Computed values

With WC, we obtain for LiNbO3-type ZnTiO3 (R3c) (remark: doubtful: it includes the strain energy of another functional's geometry) an E<sub>form</sub> of -2.56 eV atom⁻¹. In the lab, ZnTiO3 (R-3) shows a formation enthalpy of -309.1 kcal/mol, or -2.681 eV/atom (298 K).
With PET-OMat-S (machine-learned potential), we obtain for AuIn4Sb (R-3m) an E<sub>form</sub> of -0.11 eV atom⁻¹.
With PET-OMat-S (machine-learned potential), we obtain for trigonal Zr<sub>2</sub>C (#164) an E<sub>form</sub> of -0.65 eV atom⁻¹.
With r2SCAN meta-GGA, we obtain for Sr2AgPdAu8 (P-6m2) (1 + 1 superlattice) an E<sub>form</sub> of -0.49 eV atom⁻¹.
Calculations on B2 RhGa with r2SCAN meta-GGA yield an E<sub>form</sub> of -0.73 eV atom⁻¹. Experimentally, it has a formation enthalpy of -146.4 kJ/mol, or -0.7587 eV/atom (powder, high-temperature direct synthesis calorimetry).
Calculations on hexagonal CsMnBr<sub>3</sub> (#194) with SOGGA (remark: not the ground state) yield an E<sub>form</sub> of -1.31 eV atom⁻¹.
Calculations on tetragonal Mo<sub>6</sub>AlPt (#115) (2 + 2 superlattice) with PET-MAD-S 1.6 (machine-learned potential) yield an E<sub>form</sub> of -0.20 eV atom⁻¹.
With r²SCAN+D3(BJ), we obtain for orthorhombic AuF<sub>2</sub> (#71) an E<sub>form</sub> of -0.89 eV atom⁻¹.